DFT results

Within DFT (r2SCAN), HfV2O6 (space group C222) (remark: doubtful: it includes the strain energy of another functional's geometry) is found to have a ΔH_f of -2.8 eV per atom.
CuMnS2 (space group R-3m) (in the unit cell of CuMnSe2) was studied in LAK, where its calculated bandgap energy equals 0.0 eV.
Within B3LYP, MnSnTa2O8 (space group C2/m) ((100) plane strained biaxially by +2.4%) is found to have a magnetization M of 0.4 μB per atom.
GeSiO4 (space group P321) (-1% biaxial strain in the (0001) plane) was studied in DFT-PBEsol, where its harmonic average of the effective mass of holes over crystal directions equals 2.170 mₑ, its energy difference ΔE with respect to the unstrained lattice equals 0.785 meV atom⁻¹ and its mean in-plane stress σ_∥ (positive = tensile) equals -0.654 GPa.
TiMn2 Laves phase ((0001) plane strained biaxially by -2%) was studied in DFT-PBE, where its density of states within about 0.4 eV of the Fermi energy equals 1.280 states/eV per atom, its energy difference ΔE with respect to the unstrained lattice equals 11.33 meV atom⁻¹ and its mean in-plane stress σ_∥ (positive = tensile) equals -7.259 GPa.
SrRuO3 (space group I4/mcm) ((001) plane strained biaxially by +1%) was studied in MACE-MPA-0 (machine-learned potential), where its energy difference ΔE with respect to the unstrained lattice equals 1.312 meV atom⁻¹ and its mean in-plane stress σ_∥ (positive = tensile) equals 1.670 GPa.
Within DFT-PBE, WTiO4 (space group C2/m) ((001) plane strained biaxially by -0.5%) is found to have an atomic volume of 12 A^3/atom.
Within GFN1-xTB (tight binding), SiSn (space group P63mc) (initial structure: P63mc, variant 2) is found to have an atomic volume of 28 A^3/atom.
Within DFT-PBE, an ultrathin sheet of NbSe2 (uniaxially strained in-plane by +1.5%, normal to a shortest lattice vector, remaining dimensions unchanged) is found to have an average nearest-neighbor distance of 2.618 angstrom, an out-of-plane distance between the outermost atoms of 3.340 angstrom, a min. Se–1NN distance of 2.618 angstrom and a maximum first-shell Se–neighbour separation r_max of 2.627 angstrom.
Within rSCAN, MnFe3 (space group P4/mmm) ((110) plane strained biaxially by +1%) is found to have a density of states within about 0.2 eV of the Fermi energy of 0.993 states/eV per atom, an average electron speed at the Fermi level of 3.170 10⁵ m/s, a spin polarisation near the Fermi level of -43.59 % and a maximum spin magnetic moment on a single atom of 3.099 μB.
Within PET-OMat-S (machine-learned potential), RhNiAl2 (space group P4/mmm) is found to have a ΔH_f of -0.8 eV per atom.
K2Au3 (space group Immm) (+3.6% biaxial strain in the (001) plane) was studied in PET-MAD-S 1.6 (machine-learned potential), where its atomic volume equals 28 A^3/atom. Experiment gives unstrained K2Au3 (Immm) a volume of 27.04 Å³/atom (diffraction).
Hg2BiCl (space group R3m) (under an applied pressure of 1.5 GPa) was studied in PBE+D4, where its density of states within about 0.2 eV of the Fermi energy equals 0.382 states/eV per atom.
Ti9Nb (space group P-6m2) (at 20 GPa) was studied in SCAN, where its density of states within about 0.2 eV of the Fermi energy equals 0.982 states/eV per atom.
Within MACE-MPA-0 (machine-learned potential), HfZr3Si4 (space group Pmma) (remark: without LO-TO splitting) is found to have a highest optical phonon frequency at Γ of 360 cm-1.
Within PET-MAD-S 1.6 (machine-learned potential), In2GaBi3 (space group Imm2) is found to have an atomic volume of 36 A^3/atom.